Simulation summary

crystal	method	formation enthalpy [eV per atom]	experiment
cattierite (CoS2)	GGA-PBEsol	-0.51	formation enthalpy -153 kJ/mol, or -0.529 eV per atom